DFT results

compound & symmetry & system & method & atomic volume [Å3/atom] & measured \\
\hline
SnTa2Se4 & Imm2, orthorhombic & under biaxial strain of +2.4% in the (100) plane & SevenNet-0 (machine-learned potential) & 25 & - \\
CaTl2MoWO8 & R3m & - & PET-OMAD-S (machine-learned potential) & 17 & - \\
Sn5Co4Fe & P4/mmm, tetragonal & - & DFT (r2SCAN) & 15 & - \\
vacancy-ordered double perovskite cesium hexaiodotellurate & - & - & r2SCAN+D3(BJ)-ATM & 45 & - \\
ordered Ga2.5Al0.5NAs2 & Cm, monoclinic & +3% strain applied along the [001] axis & DFT (r2SCAN) & 19 & - \\
MAX-phase InZr2N & - & under biaxial strain of +1.6% in the (0001) plane & HISS & 18 & - \\
Mg3WNi12 & P4/mmm & - & DFT-PBEsol & 12 & - \\
alpha-SrSiO3 & C2/c & -1.2% uniaxial strain along [010] & PET-OMat-S (machine-learned potential) & 15 & unstrained SrSiO3 (C2/c): volume = 14.92 Å³/atom (293 K, diffraction) \\
CrKF6 & R-3, rhombohedral & spin-parallel state & DFT-PBEsol & 14 & - \\
ordered Ti1.5Zr0.5BiP & P-6m2, hexagonal & - & DFT (r2SCAN) & 20 & - \\
ScTi2N & R-3m, rhombohedral & - & optB88-vdW & 15 & - \\
FeCe2Ge4 & Amm2, orthorhombic & - & MACE-MPA-0 (machine-learned potential) & 20 & - \\
ordered Mg0.6Cd0.2Zn0.2Se0.2Te0.8 & Cm, monoclinic & - & DFT-PBEsol & 31 & - \\
ZnN2O6 & Pa-3, cubic & - & PET-OMat-S+D3(BJ) (machine-learned potential) & 12 & - \\
Ge7Si6C & R3m, rhombohedral & - & MACE-MPA-0 (machine-learned potential) & 20 & - \\
CsNiO2 & Cmcm & spins alternating (010) planes & DFT-PBEsol & 21 & - \\
ZnBaSb2 & P4/nmm, tetragonal & under biaxial strain of +1.6% in the (001) plane & DFT-PBEsol & 29 & - \\
Sn2Cu2Ca & Cmcm, orthorhombic & - & SevenNet-0 (machine-learned potential) & 22 & - \\
Ir4B & R-3m, rhombohedral & - & DFT-PBEsol & 13 & - \\
CuPd3Pt2 & P4/mmm, tetragonal & +1.6% strain applied along the [100] axis & DFT (r2SCAN) & 14 & - \\
PdNiPt10 & C2/m, monoclinic & - & EAM (force field) & 15 & - \\
ordered Hf0.8Ti0.2SeTe & P3m1, trigonal & +0.75% strain applied along the [1-100] axis & rev-vdW-DF2 & 27 & - \\
Rh4Cr3 & I4/mmm, tetragonal & under biaxial strain of -1.5% in the (001) plane & DFT-PBEsol & 12 & - \\
Pb2SrTe3 & P-3m1, trigonal & - & DFT (r2SCAN) & 36 & - \\
ordered SrCaSi0.5Ge0.5 & Imma, orthorhombic & - & DFT-PBEsol & 30 & - \\
ordered Cd0.8Hg0.2S0.8Te0.2 & Cm, monoclinic & - & DFT-PBEsol & 27 & - \\
PbFe5 & Cmmm, orthorhombic & - & DFT (r2SCAN) & 14 & - \\
SnW2Hf & P21/m, monoclinic & - & PET-OMat-S (machine-learned potential) & 19 & - \\
Nb2Si3C5 & I-4m2, tetragonal & - & SevenNet-l3i5 (machine-learned potential) & 12 & - \\
Sc3CoAg2 & P4/mmm & - & MACE-MPA-0 (machine-learned potential) & 19 & - \\
monoclinic benzene (C6H6) & - & at p = 1.5 GPa & rVV10 & 8 & C6H6 (P21/c) at ambient pressure: volume = 8.51 Å³/atom (296 K, diffraction) \\
RuCoSi & P4/nmm & +1.5% biaxial strain in the (001) plane & DFT-PBEsol & 12 & - \\